Computed values

formula; symmetry; theory; result; experiment
BiAgP2S6; P312; HSE06 with spin-orbit coupling; "spin splitting at the conduction edge in HSE06 539 meV; band gap with spin-orbit coupling in HSE06 2.06 eV; spin splitting at the valence edge in HSE06 13 meV; excess of the least direct gap over the band gap with spin-orbit coupling in HSE06 0.11 eV; valley splitting of the valence edge in HSE06 13 meV"; BiAgP2S6 (P-1): band gap 1.7 eV (powder, 295 K, diffuse reflectance)
TaTlF6; R-3; r²SCAN; "density 5.32 g/cm³; cohesive energy 5.10 eV/atom"; -